First-principles data

defect chalcopyrite HgIn2Te4 [No. 82] | LAK | calculated widest gap near the Fermi level 1.090 eV | calculated gap between filled and empty levels 1.090 eV; vs lab value: band gap 0.86 eV (defect chalcopyrite, 298 K, structure assignment uncertain)
S3SeSn2 [No. 156] | r2SCAN+D3(BJ) | calculated widest gap near the Fermi level 1.035 eV | calculated gap between filled and empty levels 1.035 eV
AlHgInTe4 [No. 82], Al_In[0], cell size N_atoms = 35 | HSE06@PBE | calculated widest gap near the Fermi level 1.740 eV | calculated gap between filled and empty levels 1.740 eV
Ga5In3N8 [No. 156] | DFT-r2SCAN | calculated widest gap near the Fermi level 0.516 eV | calculated gap between filled and empty levels 0.516 eV
LiS2Sc [No. 166] | AM05 | calculated widest gap near the Fermi level 1.335 eV | calculated gap between filled and empty levels 1.335 eV
MgInAlO4 [Imma] | mBJ | calculated widest gap near the Fermi level 4.691 eV | calculated gap between filled and empty levels 4.691 eV
Al5P3As2 [I-4m2] | DFT-PBEsol | calculated widest gap near the Fermi level 1.312 eV | calculated gap between filled and empty levels 1.312 eV
pyrite-type RuS2 [Pa-3], Br substituting for S, 1 in 16 | DFT-HSE06 (remark: doubtful: the moment doesn't fit the electron count, so bands are partly filled on this k-mesh) | calculated widest gap near the Fermi level 0.550 eV | calculated gap between filled and empty levels 0.000 eV | net spin moment of the cell 0.750 μB | largest spin moment on one atom 0.292 μB; vs lab value: undoped RuS2 (Pa-3): band gap 1.3 eV (single crystal, optical)
4H-SZn [No. 186], In_Zn (site 1 of 2), 1-in-16 replacement | DFT-PBEsol (remark: doubtful: the moment doesn't fit the electron count, so bands are partly filled on this k-mesh) | calculated widest gap near the Fermi level 1.621 eV | calculated gap between filled and empty levels 0.000 eV; vs lab value: undoped SZn (4H, P63mc): band gap 3.85 eV
SnSi4C5 [I-4], neutral C-on-Si antisite, 40-atom cell | DFT-r2SCAN | calculated widest gap near the Fermi level 1.957 eV | calculated gap between filled and empty levels 1.957 eV
SiGe [P3m1] | DFT-HSE06 | calculated widest gap near the Fermi level 1.171 eV | calculated gap between filled and empty levels 1.171 eV; vs lab value: Si0.5Ge0.5 (alloy, amorphous): optical gap 1.43 eV (film, hydrogenated a-Si,Ge:H, about 50 at.% Ge, magnetron sputtered, Tauc plot)
MoO3-II [No. 11], Ta_Mo, 1-in-8 replacement | DFT-r2SCAN | calculated widest gap near the Fermi level 1.044 eV | calculated gap between filled and empty levels 0.792 eV; vs lab value: undoped MoO3 (Pnma): band gap 2.9 eV (direct)
body-centered tetragonal C, C_i[0], cell size N_atoms = 32 | DFT-HSE06 (remark: doubtful) | calculated widest gap near the Fermi level 1.498 eV; vs lab value: C (diamond, Fd-3m): band gap 5.45 eV (undoped)
GeSiO4 [C2221], In substituting for Si, 1 in 4 | r2SCAN+D3(BJ) | calculated widest gap near the Fermi level 4.227 eV | calculated gap between filled and empty levels 0.000 eV
SeTeW [No. 6] | HSE06@PBE | calculated widest gap near the Fermi level 1.208 eV | calculated gap between filled and empty levels 1.208 eV
CuAu-ordered AlGaN2 | HSE06@PBE | calculated widest gap near the Fermi level 3.951 eV | calculated gap between filled and empty levels 3.951 eV
I3P [No. 148] | r2SCAN+rVV10 | calculated widest gap near the Fermi level 2.162 eV | calculated gap between filled and empty levels 2.162 eV
ScInN2 [P3m1], under -2% of biaxial strain in the (0001) plane | DFT-PBEsol | calculated widest gap near the Fermi level 1.456 eV | calculated gap between filled and empty levels 1.456 eV
CsGaS2-mC16 [C2/c], neutral S vacancy, 32-atom cell | DFT-r2SCAN | calculated widest gap near the Fermi level 2.705 eV | calculated gap between filled and empty levels 2.705 eV
GaAl3N4 [Pm] | TASK | calculated widest gap near the Fermi level 4.787 eV | calculated gap between filled and empty levels 4.787 eV; vs lab value: Al0.75Ga0.25N (alloy, wurtzite, P63mc): band gap 5.25 eV (film, 300 K, deep-UV photoluminescence)
In3Ga2AlP6 [Cm] | B3LYP | calculated widest gap near the Fermi level 2.284 eV | calculated gap between filled and empty levels 2.284 eV
tetragonal O3PbTi | vdW-DF-cx | calculated widest gap near the Fermi level 1.713 eV | calculated gap between filled and empty levels 1.713 eV
CdS3Se3Zn5 [No. 156], S_Se[0] (next to 3 Cd and 1 Zn), cell size N_atoms = 36 | HSE06@PBE | calculated widest gap near the Fermi level 1.989 eV | calculated gap between filled and empty levels 1.989 eV
AlLiS2 [No. 156], Cd_Al, 1-in-9 replacement | DFT-r2SCAN | calculated widest gap near the Fermi level 2.316 eV | calculated gap between filled and empty levels 0.000 eV
AgLi2Sb [No. 63], Bi_Sb, 1-in-8 replacement | PBE0@PBE | calculated widest gap near the Fermi level 1.134 eV | calculated gap between filled and empty levels 1.134 eV
GaInN2 [No. 156], C_N (next to 4 Ga), doped with 6.25% carbon, biaxially strained by +2.4% in the ordered crystal's own (0001) plane | HSEsol (remark: doubtful: differences from other cells or methods may come from unequal k-meshes, smearings or other settings) | calculated widest gap near the Fermi level 1.116 eV; vs lab value: In0.5Ga0.5N (alloy, wurtzite, P63mc): band gap 1.75 eV (film, 295 K, optical absorption)
O3SrTi [No. 160] | DFT-HSE06 | calculated widest gap near the Fermi level 3.658 eV | calculated gap between filled and empty levels 3.658 eV; vs lab value: O3SrTi (cubic perovskite): band gap 3.3 eV (stated as direct at zone centre)
AlAs2Ga [No. 31], Pb_Al, 1-in-8 replacement | DFT (LDA) | calculated widest gap near the Fermi level 0.293 eV | calculated gap between filled and empty levels 0.000 eV
Cl8HfZr [No. 1], Te_Cl (site 4 of 4), 1-in-24 replacement | DFT (LDA) | calculated widest gap near the Fermi level 1.635 eV | calculated gap between filled and empty levels 0.536 eV
montroydite (HgO) [No. 62] | DFT (LDA) | calculated widest gap near the Fermi level 1.188 eV | calculated gap between filled and empty levels 1.188 eV; vs lab value: band gap 2.19 eV (powder, photoconductivity)
hexagonal La2O3 [P-3m1], N substituting for O (6-fold site), under +1% of biaxial strain in the (0001) plane, 1 in 18 | HSE06@PBE | calculated widest gap near the Fermi level 2.191 eV | calculated gap between filled and empty levels 1.922 eV | largest spin moment on one atom 0.276 μB; vs lab value: undoped La2O3 (P-3m1): band gap 5.5 eV
MgO5Zn4 [No. 160], V_Zn[0] (site 4 of 4), cell size N_atoms = 30 | PBEsol+D3(BJ) | calculated widest gap near the Fermi level 1.198 eV | calculated gap between filled and empty levels 0.000 eV; vs lab value: Mg0.2Zn0.8O (wurtzite, P63mc): band gap 3.58 eV (film, 300 K, UV-Vis transmittance and reflectance)